Calculated properties

(11-20) MgCdSSe surface (space group P3m1, No. 156), 4.2 Å film | HSE06@PBE | calculated energy band gap: 3.70 eV
rock-salt GaN | HSE06@PBE | calculated energy band gap: 1.67 eV; vs observed: GaN (P63mc): band gap 3.34 eV
Y3NbO7 (space group Cmcm, No. 63) | HSE06 | calculated energy band gap: 4.32 eV
VO2(R), (100) face, 9.1 Å film | PBE | calculated energy band gap: 0.00 eV; vs observed: bulk VO2 (phase not stated): band gap 0.67 eV (semiconducting state, below transition)